Simulation summary

Crystal	Symmetry	System	Method	Calculated largest energy gap near the Fermi level [eV]	Calculated E_gap (HOMO-LUMO) [eV]	observed
Sc2GaN3	P-3m1	In substituting for Sc, 1 in 8	HSE06	2.275	2.275	-
InAlO3	P63/mmc	neutral O vacancy (4-fold site), 30-atom cell	PBE0	2.393	2.393	-
cubic BaCl2	Fm-3m, #225	-	HSE06@PBE	6.797	6.797	-
InGaN2	R3m	neutral O interstitial, 28-atom cell	HSE06@PBE	1.497	1.497	In0.5Ga0.5N (alloy, wurtzite, P63mc): band gap = 1.75 eV (film, 295 K, optical absorption)